DFT results

## Ga₄TeSeS₂, 2D slab, uniaxial strain of +0.75% parallel to the shortest primitive vector
MS2 results
calculated energy gap: 1.84 eV

## rhombohedral InGa₄PAs₄ [R3m]
PBE0 results
calculated energy gap: 1.52 eV

## orthorhombic Pb₂CSn [Ama2], +1% (001) biaxial strain
r2SCAN meta-GGA results
calculated energy gap: 0.00 eV

## triclinic ScICl [P1̄]
r²SCAN+D3(BJ) results
calculated energy gap: 0.00 eV

## cubic Mg₆TiO₈ [Fm3̄m]
B1WC results
calculated energy gap: 5.29 eV

## hexagonal Cs₄K₂SbP [P6̄m2]
SCAN0 results
calculated energy gap: 1.40 eV

## InGaP2 [P3m1], -1.5% biaxial strain in the (0001) plane
HSE06 hybrid DFT results
calculated energy gap: 1.50 eV
experimental value: unstrained InGaP2 (phase not stated): band gap 1.8 eV

## RuNb3C2N2 [P3m1]
HSE12+SOC results
calculated energy gap: 0.00 eV

## monoclinic C₄H₇BrINSe₂ [Cc]
HSE06 hybrid DFT results
calculated energy gap: 3.40 eV

## monoclinic LaAu₂ScO₄ [C2/m]
DFT (PBEsol) results
calculated energy gap: 2.25 eV

## hexagonal diamond silicon, -1.2% (112̄0) biaxial strain
HSEsol results
calculated energy gap: 0.62 eV
experimental value: unstrained Si (4-layer polytype, P63/mmc): band gap 1.2 eV (optical transmission)

## triclinic Mg₂AsP₇ [P1], [001] axis strained uniaxially by -1%
TPSS results
calculated energy gap: 0.48 eV

## tetragonal Ti₄FeRh [P4/mmm], [110] axis strained uniaxially by -0.5%
DFT (PBEsol) results
calculated energy gap: 0.00 eV

## orthorhombic TeO₂ (tellurium dioxide) [Ima2], sheared by +1.5% between the [001] and [100] axes
HSE06 hybrid DFT results
calculated energy gap: 3.90 eV
experimental value: unstrained TeO2 (α, P41212): optical gap 3.75 eV

## BaAg2 [Cmmm]
HSE06 hybrid DFT results
calculated energy gap: 0.00 eV

## hexagonal NpBr₃ (neptunium tribromide) [P6₃/m]
HSE06+SOC results
calculated energy gap: 2.79 eV

## CsUZrTe5 [Pmma], +0.75% shear strain between [001] and [010]
HISS results
calculated energy gap: 0.00 eV

## tetragonal AuAlS₂ [P4₂/m]
DFT-LDA results
remark: doubtful: it relaxed to a cell whose proportions differ from the given one's by over 8%
calculated energy gap: 2.53 eV

## orthorhombic PdGe₂ [Cmce]
vdW-DF2 results
calculated energy gap: 0.00 eV

## FeIr3 [P63/mmc]
HSE06 hybrid DFT results
remark: not the ground state
calculated energy gap: 0.00 eV

## trigonal Pu₂O₂S (plutonium(III) oxysulfide) [P3̄m1]
HSE06 hybrid DFT results
calculated energy gap: 0.25 eV

## monoclinic B₂Br₃I₃ [Pm], P = 2 GPa
HSE06+D3 results
calculated energy gap: 3.66 eV

## orthorhombic O (oxygen) [Pnnm]
GW (G0W0 from r²SCAN) results
calculated energy gap: 7.67 eV

## NiAs-type barium oxide [P6₃/mmc]
DFT-LDA results
calculated energy gap: 2.41 eV
experimental value: BaO (rocksalt, Fm-3m): band gap 4.0 eV

## monoclinic C₈H₄N₂ [P2₁/c], P = 1.5 GPa
GW (G0W0 from r²SCAN) results
calculated energy gap: 5.43 eV

## tetragonal VNi₂Zn₃ [P4/mmm]
HISS results
calculated energy gap: 0.00 eV

## rhombohedral Ge₃Bi₂Te₆ [R3m], [112̄0] axis strained uniaxially by +1.5%
r2SCAN meta-GGA results
calculated energy gap: 0.00 eV
experimental value: unstrained Ge3Bi2Te6 (R-3m): band gap 0.24 eV (0 K)

## orthorhombic Nb₄Co [Ibam]
HLE17 results
calculated energy gap: 0.00 eV

## orthorhombic Nb₁₁Ta [Cmmm]
HSE12s results
calculated energy gap: 0.00 eV

## AgSnGaF6 [P3], +1.5% biaxial strain in the (0001) plane
rev-vdW-DF2 results
calculated energy gap: 3.51 eV

## Sr4MgZnSb4 [Cm], -1.5% biaxial strain in the (001) plane
GW (G0W0 from PBEsol) results
calculated energy gap: 1.27 eV

## orthorhombic Ti₅Co [Cmmm]
DFT (PBEsol) results
calculated energy gap: 0.00 eV